Calculated properties

Task: estimate the WC result for TaNbAs4 (Cm).
Answer: formation energy -0.55 eV/atom

Q: What does DFT-r2SCAN give for Se4 V1 (P4/mcc, tetragonal)?
A: The volume is 21.3 Å³/atom.

Task: estimate the HSEsol result for La1 Pt1 Sn1 (P-6m2, hexagonal) (remark: without LO-TO splitting).
Answer: highest zone-center phonon 182 cm-1

Q: What does HSE12s give for Au3 Li1 Lu4 (P4/mmm, tetragonal)?
A: The theoretical band gap is 0.00 eV.

Task: estimate the DFT-r2SCAN result for rutile SnO2 (P42/mnm) (+2% biaxial strain in the (100) plane).
Answer: volume 12.3 Å³/atom
As measured, unstrained SnO2 (P42/mnm) has a volume of 11.92 Å³/atom (diffraction).

Q: What does DFT-PBEsol give for C1 Si3 (P6_3mc, hexagonal) (on the lattice of Ge3C)?
A: The density of states within about 0.2 eV of the Fermi level is 0.155 states/eV per atom.

Q: What does DFT-HSE06 give for Pd1 Pt1 (P6_3/mmc, hexagonal)?
A: The volume is 15.0 Å³/atom.

Task: estimate the DFT-HSE06 result for CdZnSSe (P-6m2).
Answer: theoretical smallest direct gap 1.382 eV
In experiments on Cd0.5Zn0.5S0.5Se0.5 (wurtzite, P63mc), the band gap is 2.43 eV (film, 300 K, optical transmission).

Task: estimate the DFT (LDA) result for MgBe2Se3 (Cc).
Answer: theoretical smallest direct gap 2.835 eV

Task: estimate the DFT-HSE06 result for C1 Hg1 N2 (P2_1/c, monoclinic) (+1.2% uniaxial strain along [001]).
Answer: theoretical band gap 3.23 eV

Task: estimate the DFT (LDA) result for Ag1 Mg1 Rb1 Te2 (I-4m2, tetragonal) (-0.5% uniaxial strain along [001]).
Answer: energy relative to the unstrained cell 0.094 meV/atom and uniaxial stress, positive in tension -0.180 GPa

Task: estimate the DFT-HSE06 result for Cd2TlPN4 (Pmn21).
Answer: theoretical band gap 0.88 eV

Q: What does evGW0@PBEsol give for perovskite KZnF3 (+3% biaxial strain in the (001) plane, other dimensions held)?
A: The theoretical band gap is 8.05 eV.

Task: estimate the PET-OMat-S (machine-learned potential) result for Au5Si (P-62m).
Answer: formation energy 0.08 eV/atom

Task: estimate the DFT-PBEsol result for Ag1 Al1 Cu1 S4 Sc1 (I-4, tetragonal).
Answer: static dielectric constant 10.2

Q: What does DFT-PBEsol give for Ag1 Al1 Ba1 Mg2 (I4mm, tetragonal)?
A: The volume is 26.2 Å³/atom.